Calculated properties

At the DFT (PBEsol) level, Cd-site In (next to 6 Cd, 1 Ge and 1 Si) in Ca2Cd6SiGe [P4mm] (8.33% In doping) shows a D(E) averaged from about 0.4 eV below to about 0.4 eV above EF of 0.395 states/eV per atom.
At the DFT (PBEsol) level, a neutral Al vacancy in ZrTaAlC [P-3m1] (32-site supercell, all Δμ = 0 relative to the elemental phases) (remark: doubtful: it includes the strain energy of another functional's geometry) shows a formation energy of 3.20 eV.
At the DFT (PBE) level, the (001) surface plane of Ni2GeSi [P2_1] (t_film = 14.1 Å) shows a work function of 4.49 eV.
According to DFT (PBE), a neutral Al vacancy in Ti2MoAl [Fm-3m] (simulation box of 32 atoms) has a D(E) averaged from about 0.4 eV below to about 0.4 eV above EF of 0.797 states/eV per atom.
At the DFT (PBEsol) level, a neutral Sb vacancy (next to 1 S and 5 Te) in a sheet of Sb4S3Te3 (simulation box of 20 atoms) shows a distance between the outermost atomic planes of 7.014 Å, an average outward breathing displacement of the defect's nearest neighbours of -0.149 Å and a maximum host-atom displacement of 0.983 Å.
According to MACE-MPA-0 (machine-learned potential), Hg-site Al in MgHgS2 [P-4m2] (1/8 substitution) has a substitution energy of -1.91 eV.
According to DFT (PBEsol), HfTiZr3N5 [Imm2] has a D(E) averaged from about 0.4 eV below to about 0.4 eV above EF of 0.348 states/eV per atom and an E_mix (ref. Hf2Zr3N5 and Ti2Zr3N5, both Immm) of 3.194 meV atom⁻¹.
At the DFT (LDA) level, Mg6Se2STe3 [P-62m] shows an electron effective mass m* of 0.32 m_0.
At the DFT (LDA) level, GaTeCl [Pnnm] shows a calculated largest gap near EF of 1.941 eV and a calculated highest occupied to lowest unoccupied eigenvalue gap of 1.941 eV.
At the DFT (r2SCAN) level, a neutral N interstitial defect in hcp Pd [P6_3/mmc] (simulation box of 36 atoms) (remark: doubtful) shows a D(E) averaged from about 0.4 eV below to about 0.4 eV above EF of 1.405 states/eV per atom.
According to DFT (PBEsol), TiPd2PtSi3Ge [Pm] has a ρ of 8.439 g/cc, an avg. NN distance rNN of 2.475 Å, a lattice parameter along the a axis of 5.830 Å, a unit-cell edge length b of 3.200 Å, a length of lattice vector c of 6.462 Å and a lattice parameter β (conventional cell) of 90.44 deg.
When undoped Na2PdC2 (P-3m1) is measured, the smallest direct gap is 2.09 eV (powder, diffuse reflectance). At the hybrid DFT (HSE06) level, C-site B in Na2PdC2 [P-3m1] (doped with 8.33% boron, biaxially strained by -1.2% in the ordered crystal's own (0001) plane) (remark: doubtful) shows a calculated largest gap near EF of 0.542 eV.
At the r2SCAN+rVV10 level, the (010) surface plane of GeSiN2O [Cm] (t_film = 7.5 Å) shows a surface energy of 2.24 J m⁻².
Experiment gives the (110) surface of InSb (F-43m) an ionisation energy of 4.77 eV (single crystal, (110) face, 300 K, p-type, 5e14 cm-3, photoelectric emission). According to DFT (PBE), the (110) surface plane of InSb (t_film = 11.5 Å) has a valence band maximum below the vacuum level of 4.49 eV.
At the DFT (PBEsol) level, LiAlSi2O6 [C2/c] shows an electron effective mass m* of 0.46 m_0.
According to PET-OMat-S (machine-learned potential), ZnSiP2 [R3m] has a volume of 19.6 Å³ per atom.
At the DFT (PBEsol) level, a neutral S vacancy (site 3 of 3) in CeOS [P3m1] (36-atom cell, from the pure elements) shows a formation energy of 1.98 eV.
At the DFT (r2SCAN) level, a (110)-cut slab of PtAl2 (approximately 8 Å thick, with In on the outermost Al sites) shows a work function of 4.38 eV.
At the AM05 level, the (001) surface plane of NiCu [C2/m] (t_film = 8.4 Å) shows a work function of 4.56 eV.
At the DFT (LDA) level, the (11-20) surface plane of TiMoNH [R3m] (t_film = 4.4 Å) shows a D(E) averaged from about 0.2 eV below to about 0.2 eV above EF of 0.602 states/eV per atom.
When Au2InGa2 (P63/mmc) is measured, a = 4.205, c = 12.967 Å (powder X-ray diffraction). At the DFT (r2SCAN) level, Au2InGa2 [P6_3/mmc] shows a lattice parameter along the a axis of 4.243 Å and a length of lattice vector c of 12.97 Å.
According to DFT (PBEsol), WTiIr2O8 [Immm] has a lowest q = 0 optical phonon frequency ν_opt (minus sign if imaginary) of 36.57 cm^-1.
According to DFT (PBE), the (100) surface plane of RuNiSi4 [C2/m] (t_film = 12.4 Å) (remark: doubtful: it includes the strain energy of another functional's geometry) has a surface energy of 1.16 J m⁻².
At the DFT (LDA) level, a neutral Sb-on-Te antisite (site 2 of 5) in Ge2Sb2Te5 [Cm] (simulation box of 36 atoms) (remark: doubtful) shows a net spin magnetisation per cell of 0.395 μB and a maximum spin magnetic moment on a single atom of 0.094 μB.